Ta4Ru2N3 [C2/m] (biaxially strained by -0.75% in the (001) plane) was studied in DFT (PBEsol), where its volume equals 12.4 Å³ per atom.

Mn3Se2 [P4mm] was studied in WC (remark: doubtful), where its volume equals 16.0 Å³ per atom.

Cd4HgSSe4 [R3m] (at 2 GPa) was studied in MACE-MPA-0 (machine-learned potential), where its volume equals 28.3 Å³ per atom.

Within rev-vdW-DF2, HfIr3Rh3As4 [Amm2] (+2% biaxial strain in the (100) plane) is found to have a volume of 16.1 Å³ per atom.

Within DFT (PBEsol), Sn2Si3 [Cm] (+2% biaxial strain in the (001) plane) is found to have a volume of 25.8 Å³ per atom.

cinnabar-type HgTe was studied in DFT (PBEsol), where its volume equals 29.9 Å³ per atom. Experimentally, HgTe (F-43m) has a volume of 33.50 Å³/atom (diffraction).

Within DFT (PBE), Cu6PbO5 [I4mm] is found to have a volume of 12.6 Å³ per atom.

Within PET-MAD-S 1.6 (machine-learned potential), Sc2In3AlN6 [Amm2] (uniaxial strain ε = -1.5% along [010]) is found to have a volume of 11.4 Å³ per atom.

Within RPBE, Mg2TiSiO6 [R3] is found to have a volume of 10.1 Å³ per atom.

CsRbCl8 [Pc] (-0.75% biaxial strain in the (100) plane) was studied in DFT (PBE) (remark: doubtful), where its volume equals 34.0 Å³ per atom.

Within DFT (PBE), ordered Zr0.5Hf0.5O2 [P-4m2] is found to have a volume of 11.4 Å³ per atom.

bcc Au was studied in DFT (r2SCAN), where its volume equals 17.6 Å³ per atom. When Au (Fm-3m) is measured, the volume is 16.96 Å³/atom (diffraction).

Within PET-OMat-S (machine-learned potential), Li2CrF6 [P4_2/mnm] (uniaxial strain ε = +0.5% along [001]) is found to have a volume of 10.9 Å³ per atom. When unstrained Li2CrF6 (P21/c) is measured, the volume is 10.38 Å³/atom (diffraction).

Within SevenNet-0 (machine-learned potential), Mo2Ag2Cu [I4mm] is found to have a volume of 15.2 Å³ per atom.

Within PET-MAD-S 1.6 (machine-learned potential), CuAl2-type Pb2Au is found to have a volume of 26.5 Å³ per atom. Experiment gives it a volume of 25.13 Å³/atom (diffraction).

SnGe [F-43m] was studied in GFN1-xTB (tight binding), where its volume equals 28.3 Å³ per atom.